triclinic W<sub>2</sub>Re<sub>2</sub>SSe<sub>7</sub> (P1), neutral F at an interstitial site, supercell of 24 atoms; LDA; density of states within about 0.4 eV of the Fermi level 0.325 states/eV per atom
monoclinic Cu<sub>2</sub>HgSnSTe<sub>3</sub> (Cm); r²SCAN; density of states within about 0.4 eV of the Fermi level 0.132 states/eV per atom
rocksalt NbC, P incorporated on the C sublattice, site fraction 1/16; PBEsol+SOC; density of states within about 0.4 eV of the Fermi level 0.346 states/eV per atom
tetragonal MgZn<sub>2</sub>Al<sub>2</sub> (I4/mmm), Ag incorporated on the Zn sublattice, site fraction 1/10; r²SCAN; density of states within about 0.4 eV of the Fermi level 0.296 states/eV per atom
Nb5TiC6 (C2/m); HSE; density of states within about 0.4 eV of the Fermi level 0.284 states/eV per atom
CsCl-type TiCo, Mo incorporated on the Ti sublattice, site fraction 1/16; GGA-PBEsol; density of states within about 0.4 eV of the Fermi level 1.073 states/eV per atom; spin polarisation near the Fermi level 0.74 %; net spin moment of the cell 2.331 μB; largest spin moment on one atom 0.234 μB
monoclinic La<sub>3</sub>PdPtGe<sub>2</sub> (C2/c); r²SCAN; density of states within about 0.4 eV of the Fermi level 0.725 states/eV per atom; energy of mixing from La3Pd2Ge2 and La3Pt2Ge2 in the Immm structure 0.660 meV/atom
Mn2IrPtSn2 (P-4m2); optB88-vdW; density of states within about 0.4 eV of the Fermi level 0.776 states/eV per atom; spin polarisation near the Fermi level -26.61 %; largest spin moment on one atom 3.578 μB [observed: MnPt0.5Ir0.5Sn (alloy, cubic half-Heusler, F-43m): ordered moment = 3.17 μB (for Mn, 2 K, powder neutron diffraction)]